Simulation summary

La2Sb(101) slab in P4/nmm, #129, d_slab = 4.1 Å by HSE06 -> calculated bandgap 0.00 eV [experiment: bulk La2Sb (I4/mmm): band gap 0 eV (a metal, no gap)]
TiRhPtZn(100) slab in I-4m2, #119, d_slab = 10.0 Å by r²SCAN -> calculated bandgap 0.00 eV
GaAl4PSb4(100) slab in Imm2, #44, d_slab = 8.5 Å by HISS -> calculated bandgap 1.69 eV
LaCuGa3 in I4mm, #107 by LDA -> calculated bandgap 0.00 eV [experiment: band gap 0 eV (a metal, no gap)]
AuGa in P63/mmc, #194 by SCAN+rVV10 -> calculated bandgap 0.00 eV [experiment: AuGa (Pnma): band gap 0 eV (a metal, no gap)]
ReCr2O6(100) slab in P42/mnm, #136, d_slab = 4.5 Å by r²SCAN -> calculated bandgap 0.00 eV
Cd3Zn3TeS3Se2 in Cm, #8 by evGW@r²SCAN -> calculated bandgap 2.00 eV
KAu3Sn3 in Pmmn, (001) surface, 9.3 Å film by optB86b-vdW -> calculated bandgap 0.00 eV
BaGa4 in I4/mmm, (100) surface, 9.1 Å film by HSE06 -> calculated bandgap 0.00 eV
Sc4RuAg3(110) slab in P4/mmm, #123, d_slab = 11.5 Å by HSE06 -> calculated bandgap 0.00 eV
Sc2BiSbTe6 in Cm, #8, 2D form, 1L nanosheet by LDA -> calculated bandgap 0.83 eV
K2BaCd2Te4(010) slab in C2/m, #12, d_slab = 9.2 Å by r²SCAN -> calculated bandgap 1.24 eV
Nb3SBr7 in P3m1 by LDA -> calculated bandgap 0.72 eV
CaMgP(100) slab in I4/mmm, #139, d_slab = 10.2 Å by HSE06 -> calculated bandgap 0.00 eV
lithium azide (LiN3) in C2/m, (010) surface, 11.5 Å film by PBEsol -> calculated bandgap 3.75 eV
Cs2AgCl(001) slab in Cmcm, #63, d_slab = 9.8 Å by HSE06 -> calculated bandgap 0.37 eV